Calculated properties

Compound; Space group; System; Theory; Remark; Result; measured
Co₃Ni₃Cu; R-3m, rhombohedral; -; DFT (r2SCAN); -; "density 9.15 g/cm³; energy above competing phases 72 meV/atom; cohesive energy 4.52 eV/atom; states at Fermi level 0.90 per eV per atom"; -
Mn2MoO6; P2/c; -; r2SCAN+U; -; volume 11.4 Å³/atom; -
CuMg₄Mo₆N₁₂; P312, trigonal; double counting: fixed, bands: r2scan, kelvin: 600; r2SCAN+DMFT at 600 K with a fixed double counting; -; magnetic ions' share of the states at the poorer edge of the gap by DMFT, taken as 0 if there is no gap or a wide band sets it 0.00 %; -
ordered Ta₀.₅Nb₀.₅C; P6₃/mmc, hexagonal; -; DFT (r2SCAN); -; "shear modulus 221 GPa; Young's modulus 541 GPa"; -
TiV₃N₄; Cmmm, orthorhombic; -; DFT (r2SCAN); -; "shear modulus 152 GPa; Young's modulus 386 GPa"; -
WNi₄; I4/m, tetragonal; -; DFT (r2SCAN); -; bulk modulus 263 GPa; -
Zn6Mn2As2Te5; I-4m2; -; r2SCAN+rVV10; -; "largest atomic moment 4.02 μB; magnetisation 0.00 T; lead of parallel spins over the best other order -426 meV per magnetic atom"; -
GeSeS; C2/m, monoclinic; -; r2SCAN+rVV10; -; calculated band gap 1.58 eV; -
NiFeVO₅; C2/c, monoclinic; -; r2SCAN+U; -; "largest atomic moment 3.96 μB; magnetisation 0.00 T; lead of parallel spins over the best other order -77 meV per magnetic atom"; -
baddeleyite-type TaON (111) surface; -; -; DFT (r2SCAN); -; surface energy 1.57 J/m2; -
MgAl₂RuO₆; R-3, rhombohedral; -; DFT (r2SCAN); -; "shear modulus 117 GPa; Young's modulus 299 GPa"; -
Cu₂NbO₃; C2/m, monoclinic; -; DFT (r2SCAN); -; energy of formation -1.53 eV/atom; -
Ti2SnO6; Pbcn; -; r2SCAN+rVV10; -; energy of formation -2.89 eV/atom; -
Co₂Ni₆Cu₂H₅ (010) surface; Cmmm, orthorhombic; -; DFT (r2SCAN); -; surface energy 1.20 J/m2; -
La₂Te₃; Pnma, orthorhombic; spin-paired calculation; r2SCAN+rVV10; -; energy of formation -1.89 eV/atom; La2Te3 (I-43d): formation enthalpy -187.5 kcal/mol, or -1.626 eV/atom (298 K)
weberite-type Ag₂NiCrF₇; -; -; derived from the RPA on the spins' coupling (on r2SCAN+U's orbitals); too small to rank the orders; lead of the best antiparallel order over parallel spins by the RPA 1 meV per magnetic atom; -
Na₂OsVO₆; C2/m, monoclinic; -; hybrid DFT (HSE06); -; "largest atomic moment 1.06 μB; magnetisation 0.00 T; lead of parallel spins over the best other order -236 meV per magnetic atom"; -
KCuHfS₃; Cmcm, orthorhombic; -; DFT (r2SCAN); -; energy of formation -1.48 eV/atom; -
Cu₂Mg₂O₃; Cmm2, orthorhombic; -; DFT (r2SCAN); -; calculated band gap 0.00 eV; -
orthorhombic La₂CuO₄; -; -; r2SCAN+U; -; volume 13.7 Å³/atom; volume 13.58 Å³/atom (diffraction)
Y₉C; P6₃/mmc, hexagonal; -; DFT (r2SCAN); the magnetic order is undecided; "largest atomic moment 0.43 μB; magnetisation 0.23 T; size of the spin polarisation at Fermi level 40 %; lead of parallel spins over the best other order 3 meV per magnetic atom"; -
K3Tc2O4F3; I4/mmm; (001) surface; DFT (r2SCAN); -; surface energy 0.15 J/m2; -
Fe₂Rh₂H (010) surface; Cmce, orthorhombic; -; DFT (r2SCAN); -; surface energy 1.44 J/m2; -
YInN₂; P3m1, trigonal; -; DFT (r2SCAN); -; volume 15.3 Å³/atom; -
Ni₃O₄; C2/m, monoclinic; -; r2SCAN+U; -; "largest atomic moment 1.68 μB; magnetisation 0.00 T; size of the spin polarisation at Fermi level 100 %; lead of parallel spins over the best other order -48 meV per magnetic atom"; -
Gd₄O₅; P4₂mc, tetragonal; -; DFT (r2SCAN); -; net moment 0.00 μB/atom; -
β-TeO₂; -; -; r2SCAN+rVV10; -; "density 5.80 g/cm³; energy above competing phases 7 meV/atom; cohesive energy 3.85 eV/atom"; "density 5.7514 g/cm³ (tellurite, orthorhombic, X-ray); TeO2 (P41212): cohesive energy 3.57 eV per atom (heats of formation)"
Bi₂Sb; C2/m, monoclinic; -; r2SCAN+rVV10; -; volume 34.0 Å³/atom; -
LuGa₃O₆; Pbca, orthorhombic; -; DFT (r2SCAN); -; "density 6.77 g/cm³; energy above competing phases 66 meV/atom; cohesive energy 5.48 eV/atom"; -
CdFe₂Te₄; Pc, monoclinic; -; DFT (r2SCAN); -; "shear modulus 11 GPa; Young's modulus 29 GPa"; -
TiGeNbTe₄; Pm, monoclinic; -; r2SCAN+rVV10; -; net moment 0.00 μB/atom; -
TbInSb₂; P4/mmm, tetragonal; -; r2SCAN+rVV10; 4f moments left out; net moment 0.00 μB/atom; -